Simulation summary

When W (No. 229) is calculated with rev-vdW-DF2, the DOS near E_F (about ±0.2 eV) is 0.452 states/eV per atom, the average Fermi velocity is 8.247 10⁵ m/s, the direction-averaged Drude plasma frequency is 7.778 eV and the direction-averaged resistivity scaling figure of merit (ρ_0λ) is 7.954 10⁻¹⁶ Ω m². When W (Im-3m) is measured, the plasma energy is 7 eV (infrared surface-wave interferometry). When W (Im-3m) is measured, the product of resistivity and mean free path is 10.1 10⁻¹⁶ Ω m² (film, by Fuchs' model, Fuchs-Sondheimer fit of resistivity against thickness).
When copper aluminum chromium sulfide (CuAlCr4S8) (No. 216) (uniaxial [111] strain of +1%) is calculated with SevenNet-0 (machine-learned potential), the strain energy is 0.532 meV/atom and the longitudinal stress in uniaxial tension (+) or compression (−) is 0.974 GPa.
When HfWO5 (Pmma) (at 10 GPa) is calculated with PBEsol, the unit-cell parameter a is 7.250 Å, the lattice constant b is 3.775 Å, the c is 6.114 Å, the density ρ is 8.779 g/cm3, the nearest-neighbor distance averaged over all atoms is 1.897 Å and the smallest first-neighbour distance of hafnium is 1.933 Å.
When GeSi3 (P-4m2) (+3.6% biaxial strain in the (100) plane) is calculated with GFN1-xTB (tight binding) (remark: without LO-TO splitting), the highest Γ-point phonon frequency is 407 cm⁻¹. In the lab, Si0.75Ge0.25 (diamond-type random alloy, Fd-3m) shows a highest zone-centre phonon of 502 cm⁻¹ (film, 300 K, Raman scattering).